Calculated properties

Ni3S4 in Fd-3m by PET-OMATPES (a learned potential that was trained on r2SCAN), at its own relaxed structure and not DFT's -> heat of formation -0.47 eV/atom; vs experiment: formation enthalpy -301.1 kJ/mol, or -0.4458 eV/atom (298.15 K, assessed value in thermochemical tables)